First-principles data

cesium tantalum bromide Cs2TaBr6 [Fm-3m] by r²SCAN -> a-axis lattice constant 10.85 Å
zircon-type lutetium orthovanadate by HSE06 -> a-axis lattice constant 7.052 Å, c-axis length 6.223 Å, crystallographic density Dx 6.222 g cm⁻³, ⟨dNN⟩ 1.793 Å, mean nearest-neighbour (NN) distance of vanadium for a coordination number of 4 1.698 Å [expt.: a = 7.025, c = 6.235 Å (powder), density 6.266 g/cm³ (zircon-type, single crystal, 296 K, X-ray density, single-crystal X-ray diffraction)]
TiNbNi2Si4 [P4mm], As substituting for Si (site 2 of 3), 1 in 16 by PBEsol -> a-axis lattice constant 3.551 Å, c-axis length 8.485 Å, average bond length at the dopant site (4 nearest neighbors) 2.357 Å, volumetric strain based on volume per atom 0.663 %
laitakarite (Bi4Se3) [R-3m] by r2SCAN+D3(BJ) -> a-axis lattice constant 4.272 Å, c-axis length 40.66 Å [expt.: a = 4.27, c = 39.9 Å (single crystal)]
Ba4SrAu5 [P4/mmm], Cd substituting for Au (site 1 of 3), 20% Cd by r²SCAN -> a-axis lattice constant 3.987 Å, c-axis length 20.11 Å, average bond length at the dopant site (8 nearest neighbors) 3.629 Å, volumetric strain based on volume per atom 3.434 %
Sr3Bi2 [R-3c] by HSE06 -> a-axis lattice constant 8.570 Å, c-axis length 21.85 Å, crystallographic density Dx 4.881 g cm⁻³, ⟨dNN⟩ 3.325 Å, shortest interatomic distance d_min 3.325 Å
lead cadmium zinc selenide PbCd2ZnSe4 [Cm] by r²SCAN -> a-axis lattice constant 15.45 Å, lattice constant b 4.262 Å, c-axis length 8.169 Å
Cr3Ti3CN5 [P3m1], B incorporated on the N sublattice (B_{N}) (site 1 of 5), substitution level 1/20 by r²SCAN (remark: not the ground state) -> a-axis lattice constant 2.994 Å, c-axis length 14.55 Å, average bond length at the dopant site (6 nearest neighbors) 2.136 Å, volumetric strain based on volume per atom 0.590 %
yttrium scandium aluminum nitride YSc4AlN6 [Pmmm], Sn incorporated on the Sc sublattice (Sn_{Sc}) (site 2 of 2), substitution level 1/8 by r²SCAN -> a-axis lattice constant 3.169 Å, lattice constant b 4.566 Å, c-axis length 9.587 Å, average bond length at the dopant site (6 nearest neighbors) 2.216 Å, volumetric strain based on volume per atom 0.103 %
rhodium palladium telluride RhPd3Te6 [R3], Fe incorporated on the Pd sublattice (Fe_{Pd}) (site 2 of 3), substitution level 1/12 by PBEsol -> a-axis lattice constant 7.054 Å, c-axis length 16.05 Å, average bond length at the dopant site (7 nearest neighbors) 2.653 Å, volumetric strain based on volume per atom -0.874 %
platinum lead silicide Pt5PbSi [P4/mmm] by r²SCAN -> a-axis lattice constant 3.994 Å, c-axis length 7.218 Å
SrCu4Sn [F-43m], Ag substituting for Cu, 1 in 16 by r²SCAN -> a-axis lattice constant 7.411 Å, average bond length at the dopant site (6 nearest neighbors) 2.714 Å, volumetric strain based on volume per atom 1.923 %
tin hafnium fluoride Sn2HfF8, atomically thin sheet by HSE06 -> a-axis lattice constant 7.521 Å, lattice constant b 9.776 Å, thickness between the outermost atoms 3.053 Å
Ta3Rh [Pm-3n] by r²SCAN -> a-axis lattice constant 5.144 Å
PbCd3Se3Te [Pmm2], Sb substituting for Te, 1 in 4 by r²SCAN -> a-axis lattice constant 4.455 Å, lattice constant b 9.133 Å, c-axis length 6.465 Å, average bond length at the dopant site (4 nearest neighbors) 2.757 Å, volumetric strain based on volume per atom -0.354 %
Au-Cu-Sn compound AuCuSn2 [P1], Ge incorporated on the Sn sublattice (Ge_{Sn}) (site 3 of 6), substitution level 1/12 by PBEsol -> a-axis lattice constant 4.169 Å, lattice constant b 5.283 Å, c-axis length 11.16 Å, average bond length at the dopant site (6 nearest neighbors) 2.703 Å, volumetric strain based on volume per atom -1.331 %